{"compound": "C3H9ClSi", "space_group": "P2_1/m", "system": "at p = 4 GPa", "method": "optB88-vdW", "me* [m_e]": 1.17}
{"compound": "SrCu2S2", "space_group": "I4/mmm", "method": "DFT (PBEsol)", "calculated density [g/cm3]": 5.383, "mean nearest-neighbour distance [Å]": 2.514, "cell parameter a [Å]": 3.741, "c-axis length [Å]": 12.29, "Cu-site bond length averaged over the 8 nearest neighbours [Å]": 2.506}
{"compound": "Pb3SnSe4", "space_group": "I-42m", "system": "using the Cd3SnSe4 cell parameters", "method": "DFT (r2SCAN)", "DOS within ~0.2 eV of EF [states/eV per atom]": 0.416}
{"compound": "Na2ScSbSe4", "space_group": "P2/m", "method": "rMS-RPBEl", "calculated lowest direct bandgap [eV]": 1.446}
{"compound": "Al3Sb2As", "space_group": "Cmcm", "method": "DFT (r2SCAN)", "cell parameter a [Å]": 12.09, "lattice parameter b [Å]": 6.925, "c-axis length [Å]": 6.206, "calculated density [g/cm3]": 5.106, "mean nearest-neighbour distance [Å]": 2.701, "shortest center-to-vertex distance in the As coordination polyhedron [Å]": 2.605}
{"compound": "PdCo2Sn4", "space_group": "C2/m", "system": "+0.8% biaxial strain in the (100) plane", "method": "DFT (r2SCAN)", "cell parameter a [Å]": 12.49, "lattice parameter b [Å]": 4.147, "c-axis length [Å]": 5.203, "calculated density [g/cm3]": 8.875, "mean nearest-neighbour distance [Å]": 2.634, "shortest center-to-vertex distance in the Sn coordination polyhedron [Å]": 2.618}
{"compound": "Cu3Ga", "space_group": "Fm-3m", "method": "WC", "V/N [Å3/atom]": 12.2}
{"compound": "Ba2LaRuO6", "space_group": "P-1", "method": "PET-OMat-S (machine-learned potential)", "V/N [Å3/atom]": 16.0, "lab value": "volume 15.59 Å³/atom (diffraction)"}
{"compound": "Cs2NaRhF6", "space_group": "Fm-3m", "method": "PBEsol+DMFT", "max. long-lived d moment (PM state) [μ_B]": 0.023, "maximum instantaneous local moment of a d shell [μ_B]": 0.789}
{"compound": "Ag4SiCS6", "space_group": "Pm", "method": "OFR2", "strong-absorption onset (α = 10 μm⁻¹) [eV]": 2.143, "optical reflectivity at a wavelength of 589 nm [%]": 31.21, "real part of the complex refractive index at 589 nm": 3.485, "extinction coefficient k at 589 nm": 0.386, "real part of the complex refractive index at 193 nm": 1.771, "extinction coefficient k at 193 nm": 1.426}
{"compound": "Pb2FeH6", "space_group": "Fm-3m", "method": "hybrid DFT (HSE06)", "calculated density [g/cm3]": 8.043, "mean nearest-neighbour distance [Å]": 1.838, "cell parameter a [Å]": 7.327, "Pb-site bond length averaged over the 12 nearest neighbours [Å]": 2.599}
{"compound": "In3S4", "space_group": "C2/m", "method": "DFT (LDA)", "V/N [Å3/atom]": 22.1, "lab value": "In3S4 (Fd-3m): volume 22.02 Å³/atom (diffraction)"}
{"compound": "EuZnGa2", "space_group": "Cmcm", "method": "DFT (PBEsol)", "calculated density [g/cm3]": 7.735, "mean nearest-neighbour distance [Å]": 2.724, "cell parameter a [Å]": 4.508, "lattice parameter b [Å]": 10.33, "c-axis length [Å]": 6.579, "Eu-site bond length averaged over the 17 nearest neighbours [Å]": 3.299}
{"compound": "MoFeIrPb", "space_group": "R3m", "method": "r²SCAN-L", "DOS within ~0.4 eV of EF [states/eV per atom]": 0.834, "maximum local spin moment [μ_B]": 2.769}
{"compound": "ScPtAuCu", "space_group": "Pmmm", "system": "+0.75% biaxial strain in the (001) plane", "method": "DFT (PBEsol)", "DOS within ~0.2 eV of EF [states/eV per atom]": 0.610, "Fermi velocity averaged over the Fermi surface [10⁵ m/s]": 4.038, "E_strain [meV/atom]": 0.395, "mean biaxial stress (tension positive) [GPa]": 1.115}
{"compound": "Zr2IrNi3Si4", "space_group": "P-4m2", "system": "biaxial ε∥ = -0.5%, (001) plane", "method": "DFT (PBEsol)", "DOS within ~0.2 eV of EF [states/eV per atom]": 0.406}
{"compound": "Ir2Al3", "space_group": "I4/mmm", "system": "using the Co2Al3 cell parameters", "method": "DFT (r2SCAN)", "mean nearest-neighbour distance [Å]": 2.474, "Ir-site bond length averaged over the 8 nearest neighbours [Å]": 2.500}
{"compound": "C4H4TlI3N2", "space_group": "P-1", "system": "-1.5% uniaxial strain along [010]", "method": "rVV10", "remark": "doubtful", "me* [m_e]": 1.42}
{"compound": "BaZrO3", "space_group": "I4/mcm", "system": "[100]–[001] shear strain: +4.5%", "method": "optPBE-vdW", "me* [m_e]": 0.54}
{"compound": "Cd3Zn2Se4Te", "space_group": "R3m", "method": "HISS+SOC", "calculated energy gap [eV]": 0.74}
{"compound": "Ba2AsH", "space_group": "P4/nmm", "method": "DFT (r2SCAN)", "directionally averaged hole effective mass (harmonic mean) [m_e]": 0.450, "Voigt–Reuss–Hill shear modulus [GPa]": 18.60, "Young's modulus (Voigt–Reuss–Hill average) [GPa]": 47.47, "stiffness matrix element C11 [GPa]": 55.24, "stiffness matrix element C12 [GPa]": 29.79}
{"compound": "Fe2ZnAl", "space_group": "I4/mmm", "system": "FM spin arrangement", "method": "DFT (r2SCAN)", "magnetic moment per atom [Bohr magnetons per atom]": 1.15}
{"compound": "SnSi4C5", "space_group": "P3m1", "method": "DFT (r2SCAN)", "me* [m_e]": 0.36}
{"compound": "UPd2Ga3", "space_group": "P6/mmm", "method": "PBEsol+D3(BJ)", "remark": "not the ground state", "calculated energy gap [eV]": 0.00}
{"compound": "YPd2Bi", "space_group": "Pm-3m", "method": "WC", "remark": "doubtful: it includes the strain energy of another functional's geometry", "ΔE relative to the Fm-3m configuration [meV/atom]": 106.8}
{"compound": "CsRbNaYCl6", "space_group": "F-43m", "system": "-2.4% biaxial strain parallel to (001), zero out-of-plane strain", "method": "DFT (r2SCAN)", "calculated lowest direct bandgap [eV]": 5.606}
{"compound": "Ca4Bi2O", "space_group": "I4/mmm", "system": "+1.5% uniaxial strain along [100]", "method": "DFT (LDA)", "calculated energy gap [eV]": 0.73}
{"compound": "InBi4Se7", "space_group": "P-3m1", "method": "rVV10", "V/N [Å3/atom]": 29.4}
{"compound": "Mn3Co5", "space_group": "Pmm2", "method": "MACE-MPA-0 (machine-learned potential)", "incompressibility [GPa]": 114}
{"compound": "TaAg2Cu", "space_group": "P4/mmm", "method": "PET-OMat-S (machine-learned potential)", "softest optical mode frequency at q = 0 (negative if unstable) [cm⁻¹]": 87.03}
{"compound": "C16H8F6O6S2", "space_group": "P-1", "method": "r²SCAN+rVV10", "remark": "doubtful", "me* [m_e]": 3.32}
{"compound": "Pb6SnSSe6", "space_group": "R3m", "method": "DFT (PBEsol)", "Voigt–Reuss–Hill shear modulus [GPa]": 30.46, "Young's modulus (Voigt–Reuss–Hill average) [GPa]": 77.06, "stiffness matrix element C11 [GPa]": 93.43, "stiffness matrix element C12 [GPa]": 27.53, "stiffness matrix element C13 [GPa]": 42.91, "stiffness matrix element C33 [GPa]": 78.19}